Calculated properties

r²SCAN predicts that Cu1 Fe4 V5 (space group P4/mmm, No. 123) (remark: doubtful: it relaxed to a cell whose proportions differ from the given one's by over 8%) has a polycrystalline longitudinal sound velocity of 5.782 km s⁻¹, a S-wave velocity of the polycrystalline material of 3.564 km s⁻¹ and a θ_D from elastic constants of 499.0 K.
GGA-PBEsol gives Cu3 Mn1 Pt4 (space group Pmmm, No. 47) a polycrystalline longitudinal sound velocity of 4.537 km s⁻¹, a S-wave velocity of the polycrystalline material of 2.242 km s⁻¹ and a θ_D from elastic constants of 315.2 K.
PET-OMat-S (machine-learned potential) gives Cu2 Lu1 Mg1 (space group Fm-3m, No. 225) a polycrystalline longitudinal sound velocity of 3.619 km s⁻¹, a S-wave velocity of the polycrystalline material of 1.744 km s⁻¹ and a θ_D from elastic constants of 225.0 K.
SevenNet-l3i5 (machine-learned potential) predicts that Br6 Rb2 Ta1 (space group Fm-3m, No. 225) has a polycrystalline longitudinal sound velocity of 1.876 km s⁻¹, a S-wave velocity of the polycrystalline material of 0.964 km s⁻¹ and a θ_D from elastic constants of 97.28 K.
PET-OMat-S (machine-learned potential) predicts that Ca2 Ge1 Zn1 (space group Fm-3m, No. 225) has a polycrystalline longitudinal sound velocity of 4.554 km s⁻¹, a S-wave velocity of the polycrystalline material of 2.838 km s⁻¹ and a θ_D from elastic constants of 320.9 K.
r²SCAN predicts that Ge1 Mn1 O8 Sb2 (space group Cmmm, No. 65) (remark: not the ground state) has a polycrystalline longitudinal sound velocity of 7.265 km s⁻¹, a S-wave velocity of the polycrystalline material of 3.942 km s⁻¹ and a θ_D from elastic constants of 587.6 K.
PET-OMat-S (machine-learned potential) predicts that Cr3 Sn1 (space group Pm-3n, No. 223) has a polycrystalline longitudinal sound velocity of 6.158 km s⁻¹, a S-wave velocity of the polycrystalline material of 3.106 km s⁻¹ and a θ_D from elastic constants of 434.6 K.
PET-MAD-S 1.6 (machine-learned potential) predicts that rock-salt YN has a polycrystalline longitudinal sound velocity of 7.310 km s⁻¹, a S-wave velocity of the polycrystalline material of 4.558 km s⁻¹ and a θ_D from elastic constants of 609.4 K.
GGA-PBEsol predicts that Mn5 Ni7 (space group Cmmm, No. 65) (remark: doubtful) has a polycrystalline longitudinal sound velocity of 6.017 km s⁻¹, a S-wave velocity of the polycrystalline material of 3.437 km s⁻¹ and a θ_D from elastic constants of 514.9 K.
GGA-PBEsol predicts that Fe1 Ir1 Zn6 (space group Pmm2, No. 25) (remark: not the ground state) has a polycrystalline longitudinal sound velocity of 4.550 km s⁻¹, a S-wave velocity of the polycrystalline material of 2.296 km s⁻¹ and a θ_D from elastic constants of 324.9 K.
PET-OMat-S (machine-learned potential) gives Cr1 Fe1 Mn2 (space group Fm-3m, No. 225) (remark: doubtful: the cell is unstable against strain in DFT) a polycrystalline longitudinal sound velocity of 5.466 km s⁻¹, a S-wave velocity of the polycrystalline material of 3.110 km s⁻¹ and a θ_D from elastic constants of 454.6 K.
PET-MAD-S 1.6 (machine-learned potential) gives Cd3 Pb1 S4 (space group Pm-3m, No. 221) a polycrystalline longitudinal sound velocity of 4.114 km s⁻¹, a S-wave velocity of the polycrystalline material of 2.230 km s⁻¹ and a θ_D from elastic constants of 265.1 K.
In the lab, CoSi (phase not stated) shows a Debye temperature of 625 K (from elastic constants, calculated from measured elastic constants). DFT-LDA gives CsCl-type CoSi (space group Pm-3m, No. 221) (remark: doubtful: the cell is unstable against strain in DFT) a polycrystalline longitudinal sound velocity of 6.316 km s⁻¹, a S-wave velocity of the polycrystalline material of 2.086 km s⁻¹ and a θ_D from elastic constants of 326.0 K.
Experimentally, Sc3In (P63/mmc) has a Debye temperature of 343 K (from elastic constants, sound velocity). MACE-MPA-0 (machine-learned potential) predicts that Sc3In (space group Pm-3m) has a polycrystalline longitudinal sound velocity of 5.090 km s⁻¹, a S-wave velocity of the polycrystalline material of 3.122 km s⁻¹ and a θ_D from elastic constants of 358.3 K.
In experiments on ZrO2 (phase not stated), the longitudinal speed of sound is 7020 m/s (ceramic, sample density 5.70 g/cm3) and the transverse speed of sound is 3660 m/s (ceramic, sample density 5.70 g/cm3). PET-OMat-S (machine-learned potential) gives fluorite ZrO2 a polycrystalline longitudinal sound velocity of 7.835 km s⁻¹, a S-wave velocity of the polycrystalline material of 4.136 km s⁻¹ and a θ_D from elastic constants of 615.9 K.
MACE-MPA-0 (machine-learned potential) predicts that Ag3 Li1 (space group Pm-3m, No. 221) (on the lattice of PtAg3) has a polycrystalline longitudinal sound velocity of 3.466 km s⁻¹, a S-wave velocity of the polycrystalline material of 1.728 km s⁻¹ and a θ_D from elastic constants of 223.5 K.
GGA-PBEsol predicts that MgCd (space group P4/mmm) has a polycrystalline longitudinal sound velocity of 3.454 km s⁻¹, a S-wave velocity of the polycrystalline material of 1.470 km s⁻¹ and a θ_D from elastic constants of 180.5 K.
PET-OMAD-S (machine-learned potential) gives antifluorite Mg2C a polycrystalline longitudinal sound velocity of 8.846 km s⁻¹, a S-wave velocity of the polycrystalline material of 5.489 km s⁻¹ and a θ_D from elastic constants of 759.8 K.
PET-OMAD-S (machine-learned potential) predicts that Ag1 V7 (space group Im-3m, No. 229) has a polycrystalline longitudinal sound velocity of 5.778 km s⁻¹, a S-wave velocity of the polycrystalline material of 2.641 km s⁻¹ and a θ_D from elastic constants of 373.2 K.
PET-OMat-S (machine-learned potential) gives B2 ScRu (space group Pm-3m) a polycrystalline longitudinal sound velocity of 5.175 km s⁻¹, a S-wave velocity of the polycrystalline material of 2.463 km s⁻¹ and a θ_D from elastic constants of 323.6 K.
SevenNet-0 (machine-learned potential) gives Nb3 Pd1 (space group Pm-3n, No. 223) a polycrystalline longitudinal sound velocity of 5.233 km s⁻¹, a S-wave velocity of the polycrystalline material of 2.100 km s⁻¹ and a θ_D from elastic constants of 271.7 K.
r²SCAN predicts that Fe1 Ni2 Pd3 (space group Cmmm, No. 65) has a polycrystalline longitudinal sound velocity of 5.343 km s⁻¹, a S-wave velocity of the polycrystalline material of 2.758 km s⁻¹ and a θ_D from elastic constants of 389.6 K.
Experimentally, Gd3Fe5O12 (Ia-3d) has a Debye temperature of 491 K (from elastic constants). PET-OMat-S (machine-learned potential) predicts that gadolinium iron garnet (Gd3Fe5O12) has a polycrystalline longitudinal sound velocity of 6.108 km s⁻¹, a S-wave velocity of the polycrystalline material of 3.259 km s⁻¹ and a θ_D from elastic constants of 466.1 K.
r²SCAN gives CoRhAs2 (space group P-3m1) a polycrystalline longitudinal sound velocity of 5.589 km s⁻¹, a S-wave velocity of the polycrystalline material of 2.903 km s⁻¹ and a θ_D from elastic constants of 394.6 K.